DFT results

Q: What does DFT-HSE06 give for Hg3Cd8HfSe12 (P1, #1)?
A: The calculated band gap is 1.0 eV.

Q: What does the study of a defect (r²SCAN+rVV10, against HSE06's band edges) give for a N interstitial in Sb2AsS2 (C2/m, #12)?
A: The defect formation energy E_f (E_F at midgap, most favorable chemical potentials) is 2.67 eV and the energy to form the interstitial from its elemental reservoir at a mid-gap Fermi level is 1.64 eV.

Task: estimate the the study of doping limits (r²SCAN, against HSE06's band edges) result for cubic aluminum phosphide.
Answer: E_CBM − E_pin for n-type doping -1.05 eV, p-type pinning level E_pin − E_VBM -0.06 eV and lower of the n-type and p-type doping limits -1.05 eV

Task: estimate the r²SCAN+rVV10 result for Tl2TiTeO6 (R3).
Answer: E_f -1.8 eV atom⁻¹

Q: What does PBEsol, at the ground state's structure give for YSc3O6 (Ia-3, #206)?
A: The estimated depth of the Ce³⁺ 5d level below the conduction band edge is 0.18 eV.

Q: What does DFT-r2SCAN give for Co5Au3 (Cmmm, #65)?
A: The net spin moment is 1.2 Bohr magnetons per atom.

Task: estimate the r²SCAN, at 300 K with vibrations result for Ir2ZrIn (I4/mmm, #139).
Answer: V(300 K) from r2SCAN with phonon contributions 17.22 Å³ per atom

Task: estimate the DFT-r2SCAN result for CaNi2F6 (P-31m).
Answer: incompressibility 88 GPa

Task: estimate the DFT-r2SCAN result for Ce7Ti4O6Se12 (Cm).
Answer: ρ 5.94 g cm⁻³, energy above the lowest-energy combination of other phases 22 meV/atom, cohesion energy 5.71 eV atom⁻¹ and DOS at E_F 0.45 per eV per atom

Task: estimate the DFT-r2SCAN result for Ti2Al (P63/mmc, #194).
Answer: modulus of rigidity 76 GPa and modulus of elasticity in tension 188 GPa

Task: estimate the DFT-r2SCAN result for Nb4SnC3 (P63/mmc, #194).
Answer: elongation of the Wulff shape 1, Wulff shape flatness 1.15, surface area fraction of the dominant form on the equilibrium crystal shape 48 %, ⟨γ⟩_Wulff 1.83 J m-2, formation energy at a particle size of 5 nm -0.380 eV atom⁻¹ and Wadell sphericity of the Wulff polyhedron 0.93

Q: What does HSE06 with spin-orbit coupling give for BaPt4As6 (C2/c)?
A: The ΔE_g (smallest vertical gap minus band gap, HSE06 with SOC) is 0.09 eV and the E_g(HSE06) − E_g(HSE06+SOC) is -0.06 eV.

Q: What does BEEF-vdW, on RPBE's structures give for the (110) surface plane of Sc5Rh4Si10 (P4/mbm, #127)?
A: The energy of adsorption E_ad of hydrogen at the BEEF-vdW level is -0.35 eV, the BEEF-vdW adsorption energy of CO is -1.37 eV and the BEEF-vdW adsorption energy difference E_ads(H) − E_ads(CO) is 1.02 eV.

Q: What does the study of a defect (r²SCAN, against HSE06's band edges) give for a Hg-on-Zn substitution in Zn2GeSiP4 (I-4, #82)?
A: The defect formation energy E_f (E_F at midgap, most favorable chemical potentials) is 0.17 eV and the mid-gap defect formation energy minimised over sites and allowed chemical potentials is 0.17 eV.

Task: estimate the DFT-r2SCAN result for CoSn-type PtTl.
Answer: E_f -0.2 eV atom⁻¹

Q: What does r²SCAN+rVV10 give for K3OCl (Pnma)?
A: The atomic volume is 26 Å³ per atom.

Q: What does DFT-r2SCAN give for the (100) surface plane of TiRu7O16 (Immm, #71)?
A: The r²SCAN ΔE_ads(H) is -1.10 eV.

Q: What does DFT-r2SCAN give for ThNiCu (Pmma, #51)?
A: The ρ is 10.49 g cm⁻³, the energy above the lowest-energy combination of other phases is 0 meV/atom, the cohesion energy is 5.13 eV atom⁻¹ and the DOS at E_F is 0.64 per eV per atom.

Q: What does DFT-r2SCAN give for RhGa5 (I4/mcm, #140)?
A: The modulus of rigidity is 32 GPa and the modulus of elasticity in tension is 87 GPa.

Task: estimate the DFT-HSE06 result for Ca3BN3 (P4/mmm, #123).
Answer: calculated E_g (direct) 1.42 eV, ρ 2.80 g cm⁻³ and energy above the lowest-energy combination of other phases -41 meV/atom

Q: What does r²SCAN+rVV10 give for Zn(C4H6N2)(HPO3) (P21/c, #14)?
A: The net spin moment is 0.0 Bohr magnetons per atom.

Q: What does DFT-r2SCAN give for Li2Ba2HfS5 (C2/m, #12)?
A: The E_f is -2.0 eV atom⁻¹.

Task: estimate the DFT-r2SCAN result for Sc4Te2Se (R-3m).
Answer: E_f -1.2 eV atom⁻¹

Q: What does DFT-r2SCAN give for Ti47In16Sb (Cm, #8) (remark: the magnetic order is undecided)?
A: The net spin moment is 0.0 Bohr magnetons per atom.

Task: estimate the r²SCAN+rVV10 result for the (011) surface of BaGa2Te2Se2 (Cccm).
Answer: IP 5.7 eV

Task: estimate the vdW-DF-cx result for GeTe2 (P-3m1).
Answer: ρ 6.70 g cm⁻³, energy above the lowest-energy combination of other phases 67 meV/atom and DOS at E_F 0.56 per eV per atom

Q: What does DFT-HSE06 give for Ca3WO6 (P21/c)?
A: The calculated E_g (direct) is 4.98 eV, the ρ is 5.17 g cm⁻³ and the energy above the lowest-energy combination of other phases is 21 meV/atom.

Task: estimate the DFT-r2SCAN result for Au2ZnAl (P4mm, #99).
Answer: ρ 12.31 g cm⁻³, energy above the lowest-energy combination of other phases 11 meV/atom, cohesion energy 3.29 eV atom⁻¹ and DOS at E_F 0.24 per eV per atom

Task: estimate the DFT-r2SCAN result for the (10-11) surface plane of Sm2Rh3Ge (R-3m, #166).
Answer: surface energy σ 1.6 J m-2

Task: estimate the DFT-PBEsol result for the (100) surface plane of CdIn16Ge7Te32 (I-4, #82) (remark: perhaps lowered by a distortion).
Answer: surface energy σ 0.3 J m-2

Q: What does DFT-PBEsol give for SrCu2Ga (R-3m)?
A: The atomic volume is 20 Å³ per atom.
In the lab, it shows a volume of 20.96 Å³/atom (diffraction).

Q: What does DFT-r2SCAN give for NiGaGe (F-43m, #216)?
A: The modulus of rigidity is 46 GPa and the modulus of elasticity in tension is 121 GPa.